First-principles data

| Compound | Space group | Case | Method | Atomic volume [Å3/atom] | experiment |
|---|---|---|---|---|---|
| tetragonal Ge2Si2VW | P4/mmm | -1% biaxial strain parallel to (001) | DFT-r2SCAN | 13.6 | - |
| rhombohedral iron lanthanum bismuth oxide FeLa2BiO6 | R-3 | uniaxial [1-100] strain of +0.8% | DFT-PBEsol | 14.3 | - |
| cubic calcium stannate | - | - | PET-OMat-S (machine-learned potential) | 13.5 | volume 10.97 Å³/atom (diffraction) |
| double perovskite barium iron molybdate | - | P = 4.5 GPa | PET-OMat-S (machine-learned potential) | 13.4 | Ba2FeMoO6 (Fm-3m) at ambient pressure: volume 13.13 Å³/atom (diffraction) |
| hexagonal indium nitride | P6_3/mmc | - | DFT-PBE | 13.8 | InN (P63mc): volume 15.39 Å³/atom (diffraction) |
| β-HgS | F-43m | - | DFT-PBEsol | 25.5 | volume 25.05 Å³/atom (diffraction) |
| half-Heusler titanium cobalt antimonide | - | -3% biaxial strain parallel to (111) | DFT-PBE | 16.7 | - |
| defect stannite zinc thiogallate | - | - | PET-OMAD-S+D3(BJ) (machine-learned potential) | 19.4 | - |
| cubic cesium lead bromide | - | +0.75% biaxial strain parallel to (001) | LAK | 43.3 | unstrained CsPbBr3 (Pm-3m): volume 40.45 Å³/atom (diffraction) |
| ilmenite-type MnO3Sn | - | P = 5 GPa | DFT-PBEsol | 11.6 | MnO3Sn (R-3) at ambient pressure: volume 12.02 Å³/atom (diffraction) |
| trigonal S3Se5Sn2W2 | P3m1 | - | PBE+D3(BJ) | 21.1 | - |
| monoclinic Cd3S3SeZn | Pm | uniaxial [010] strain of +1.5% | DFT-PBEsol | 24.3 | - |
| cubic scandium tin germanide ScSn3Ge4 | Pm-3m | - | DFT-PBE | 23.8 | - |
| tetragonal thallium scandium fluoride TlScF4 | P4/mmm | uniaxial [001] strain of +1% | DFT-PBEsol | 17.8 | - |
| β-tungsten disilicide | - | -2.4% biaxial strain parallel to (0001) | DFT-PBE | 13.2 | unstrained WSi2 (I4/mmm): volume 13.48 Å³/atom (diffraction) |
| orthorhombic FNSn2 | Pmn2_1 | uniaxial [100] strain of -1% | rev-vdW-DF2 | 18.8 | - |
| AgCu4In | P-6m2 | - | DFT-PBEsol | 14.1 | - |
| In4YSc3N8 | P3m1 | - | DFT-PBEsol | 15.2 | - |
| tetragonal ordered WGe0.5Si1.5 | I4_1md | - | DFT (LDA) | 13.6 | - |
| ferroelectric LiTaO3 | R3c | -4.5% biaxial strain in the (0001) plane | DFT-PBEsol | 9.9 | unstrained LiTaO3 (R3c): volume 10.57 Å³/atom (293 K, diffraction) |
| α-cristobalite silica | P4_12_12 | uniaxial [001] strain of -0.5% | DFT-PBE | 15.3 | unstrained SiO2 (P41212): volume 14.40 Å³/atom (338 K, diffraction) |
| SC16 GaAs | Pa-3 | +3% biaxial strain in the (111) plane | GFN1-xTB (tight binding) | 23.0 | unstrained GaAs (F-43m): volume 22.59 Å³/atom (diffraction) |
| cubic barium strontium zirconium oxide BaSrZr2O6 | Fm-3m | - | rSCAN | 14.5 | - |
| Mg3La | Fm-3m | - | WC | 25.7 | volume 26.16 Å³/atom (diffraction) |
| orthorhombic Ni-Au-In compound Ni2AuIn3 | Cccm | P = 2.5 GPa | SevenNet-l3i5 (machine-learned potential) | 19.0 | - |
| BaSrTi2O6 | Fm-3m | +1.2% biaxial strain in the (110) plane | CHGNet 0.3.0 (machine-learned potential) | 12.9 | - |
| orthorhombic niobium pentoxide | Pmmn | - | SevenNet-l3i5+D3(BJ) (machine-learned potential) | 14.5 | Nb2O5 (C2/c): volume 11.91 Å³/atom (diffraction) |
| WVS2Se2 | P3m1 | +3% biaxial strain in the (0001) plane | PBE+D3(BJ) | 19.1 | - |
| hexagonal Au-In compound Au2In | P6_3/mmc | - | DFT-PBE | 19.7 | - |
| orthorhombic lead aluminum hafnium oxide PbAl2HfO6 | Imm2 | - | MACE-MPA-0 (machine-learned potential) | 11.0 | - |
| CsCl-type PdTi | - | - | PW91 | 16.0 | volume 16.08 Å³/atom (diffraction) |
| MnTi2O4 | Fd-3m | +0.5% uniaxial strain along [110] | DFT-PBEsol | 10.8 | - |